r2SCAN+rVV10 predicts that Ca2La2Sb2O (I4/mmm) has an average volume per atom of 28.4 Å³ per atom.

r2SCAN+rVV10 gives Gd₂OCl₄ (P2₁/m) a magnetic moment of 0.00 μB/atom.

r2SCAN+U predicts that MnRuO₄ (P2₁/c) has a crystallographic density D_x of 6.12 g/cm³ and a signed distance to the hull of all other phases (positive above) of -6 meV/atom.

r²SCAN gives Lu3AuAl5 (P-62m) a crystallographic density D_x of 8.04 g/cm³, a cohesive energy (E_coh) of 4.44 eV/atom and a DOS at the Fermi level of 0.33 per eV per atom.

r²SCAN predicts that cubic CaHfF₆ has an average volume per atom of 19.2 Å³ per atom.

r2SCAN+U predicts that CsMnVO₄ (P6₃) has a magnetic moment of 0.00 μB/atom.

PBE predicts that ullmannite-type PdSbS (P213) has an E_form of -0.40 eV/atom.

r2SCAN+rVV10 gives Na₂RuIrO₆ (C2/m) a magnetic moment of 0.00 μB/atom.

r²SCAN gives Ba₂Pb₂Pa₂O₁₁ (Cmmm) a theoretical bandgap energy of 0.60 eV.

r²SCAN predicts that CeRhGe₃ (I4mm) (remark: the magnetic order is undecided) has a magnetic moment of 0.00 μB/atom.

Experiment gives Li3NbO4 (C2/m) a volume of 9.39 Å³/atom (20 K, diffraction). HSE06 predicts that Li₃NbO₄ (lithium orthoniobate) (Pmn2₁) has an average volume per atom of 11.2 Å³ per atom.

r2SCAN+rVV10 predicts that TlMn₂Cr₂O₈ (Cmcm) has a bulk modulus B_0 of 64 GPa.

HSE06 predicts that Tl3(NO3)Br2 (Amm2) has a theoretical bandgap energy of 2.47 eV.

r2SCAN+rVV10 predicts that KNiO2 (Cmcm) has an average volume per atom of 16.7 Å³ per atom.

PBE gives Lu₃O₄F (R3̄m) an average volume per atom of 13.6 Å³ per atom.

PBE predicts that K2SiH7 (R-3m) has a crystallographic density D_x of 1.50 g/cm³, a signed distance to the hull of all other phases (positive above) of 24 meV/atom and a cohesive energy (E_coh) of 2.35 eV/atom.